With SevenNet-0 (machine-learned potential), we obtain for the orthorhombic Fe2C(010) surface in Pbcm (4.9 Å thick) an E_surf of 3.16 J/m^2.

Calculations on Ta on the Zr site in C15 ZrMo2 (substituted fraction x = 1/8) with DFT (r2SCAN) yield a cell length a of 7.576 Å, a mean dopant-site bond length (CN = 16) of 3.160 Å and a relative change in volume per atom of -0.851 %.

Calculations on hexagonal MoNi3 in P63/mmc with hybrid DFT (HSE06) yield a density of states N(E) averaged over approximately EF ± 0.4 eV of 0.663 states/eV per atom.

With optB86b-vdW, we obtain for Cd on the Mg site in cubic Mg2Pt6B in Fm-3m (substituted fraction x = 1/8) a density of states N(E) averaged over approximately EF ± 0.4 eV of 0.498 states/eV per atom.

With hybrid DFT (HSE06), we obtain for neutral interstitial F in monoclinic ordered K0.4Li0.6Br in C2/m (30-atom simulation cell, with respect to the elemental phases) (remark: doubtful: it includes the strain energy of another functional's geometry) an E_f of -1.22 eV.

Calculations on orthorhombic FePd3Cu in Cmcm with EAM (force field) yield a volume of 13.7 Å^3/atom.

With r2SCAN+D3(BJ)-ATM, we obtain for neutral La on the Zr site (site 2 of 2) in rhombohedral La4Zr3O12 in R-3 (38 atoms per supercell) a M_tot per cell of 1 μB and a maximum spin magnetic moment on a single atom of 0.285 μB.

Calculations on the monoclinic V4Mo5(110) surface in C2/m (14.9 Å thick) with DFT (PBEsol) yield a workfunction of 4.07 eV.

Calculations on the monoclinic InBiS2(010) surface in C2/m (9.3 Å thick) with DFT (LDA) (remark: doubtful: it includes the strain energy of another functional's geometry) yield an E_surf of 0.59 J/m^2.

With hybrid DFT (HSE06), we obtain for monoclinic Ga6PAs5 in Pm a computed largest energy gap near the Fermi level of 1.597 eV and a computed highest occupied to lowest unoccupied eigenvalue gap of 1.597 eV.

With r2SCAN+rVV10, we obtain for the hexagonal HfCu2(11-20) surface in P6/mmm (10.6 Å thick) a density of states N(E) averaged over approximately EF ± 0.2 eV of 0.717 states/eV per atom.

Calculations on antifluorite Li2Te in Fm-3m with DFT (PBEsol) yield a volume of 22.3 Å^3/atom. In experiments on it, the volume is 22.93 Å³/atom (diffraction).

Calculations on a 2D sheet of tetragonal Nb3Se2 in I4/mmm (number of layers: 2) with rVV10 yield a workfunction of 4.13 eV.

Calculations on orthorhombic CrAu5 in Cmmm with DFT (r2SCAN) yield a density of states N(E) averaged over approximately EF ± 0.4 eV of 0.332 states/eV per atom and a maximum spin magnetic moment on a single atom of 3.944 μB.

Calculations on the monoclinic EuGa(001) surface in C2/m (10.5 Å thick) with hybrid DFT (HSE06) (remark: doubtful: it includes the strain energy of another functional's geometry) yield an E_surf of 0.49 J/m^2.

With PET-OMat-S (machine-learned potential), we obtain for hexagonal YScCS in P63mc a Hill shear modulus of 77.60 GPa, an E_VRH of 188.8 GPa, a single-crystal elastic constant C11 of 210.8 GPa, a single-crystal elastic constant C12 of 63.52 GPa, a single-crystal elastic constant C13 of 53.00 GPa and a single-crystal elastic constant C33 of 237.9 GPa.

Calculations on the tetragonal Ti5IrGa2(100) surface in I4/mmm (4.5 Å thick) with hybrid DFT (HSE06) (remark: doubtful: it includes the strain energy of another functional's geometry) yield an E_surf of 1.82 J/m^2.

With WC, we obtain for Ta2W3Mo2 in C2/m (remark: doubtful: it includes the strain energy of another functional's geometry) an enthalpy of formation of -0.11 eV/atom.

Calculations on La2FeAlO6 in I4/m with HISS (remark: not the ground state) yield a net magnetization of 0.50 μB/atom.

With TASK, we obtain for the tetragonal Ba2CuN2(100) surface in I4/mmm (4.0 Å thick) a workfunction of 0.58 eV.

Calculations on the hexagonal ScCo2(10-10) surface in P63/mmc (12.4 Å thick) with DFT (r2SCAN) yield a computed E_gap of 0.00 eV. Measurements on bulk ScCo2 (MgCu2 type, Fd-3m) find a band gap of 0 eV (a metal, no gap).

With SOGGA, we obtain for the tetragonal CoNi2Zn(100) surface in I4/mmm (3.5 Å thick) a workfunction of 4.65 eV.

With PBE0, we obtain for trigonal ordered ZrSnS2.5Se1.5 in P3m1 a computed largest energy gap near the Fermi level of 1.954 eV and a computed highest occupied to lowest unoccupied eigenvalue gap of 1.954 eV.

Calculations on the tetragonal HfZr3NbN5(110) surface in I4mm (4.5 Å thick) with hybrid DFT (HSE06) yield a computed E_gap of 0.00 eV.

Calculations on PtAl2In2Ga in P-4m2 with r2SCAN-L yield a computed E_gap of 0.00 eV.

With HSE12s, we obtain for Li on the Ni site in hexagonal PtNi3 in P63/mmc (substituted fraction x = 1/18) (remark: doubtful: the cells may be in different spin or electronic states, so their differences needn't come from the stated change) a density of states N(E) averaged over approximately EF ± 0.4 eV of 0.248 states/eV per atom, a spin polarisation near the Fermi level of -34.22 %, a M_tot per cell of 20.75 μB and a maximum spin magnetic moment on a single atom of 1.428 μB.

Calculations on the orthorhombic TiCoP(001) surface in Pnma (13.5 Å thick) with OFR2 (remark: doubtful: it includes the strain energy of another functional's geometry) yield an E_surf of 2.82 J/m^2.

Calculations on monoclinic VIr in C2/m with DFT (r2SCAN) yield a volume of 13.7 Å^3/atom. When VIr (P4/mmm) is measured, the volume is 14.00 Å³/atom (diffraction).

Calculations on Bi on the Ge site (next to 5 Ge, 2 Nb and 3 Ta) in orthorhombic TaNb2Ge6 in C222 (4.17% Bi-doped) with r2SCAN+SOC yield a density of states N(E) averaged over approximately EF ± 0.4 eV of 0.331 states/eV per atom.

With SCAN, we obtain for a neutral Se vacancy (site 1 of 2) in NbW3S4Se4 in P-6m2 (36-atom cell) a density of states N(E) averaged over approximately EF ± 0.4 eV of 0.255 states/eV per atom.

Calculations on the orthorhombic V3Cr(010) surface in Immm (4.1 Å thick) with DFT (PBEsol) yield a workfunction of 4.72 eV.

Calculations on a (110) film of SrSiAs2 (about 10 Å thick (on the ordered crystal's own axes), with Bi for the outermost As) with HLE16 yield a computed minimum vertical band gap of 1.273 eV.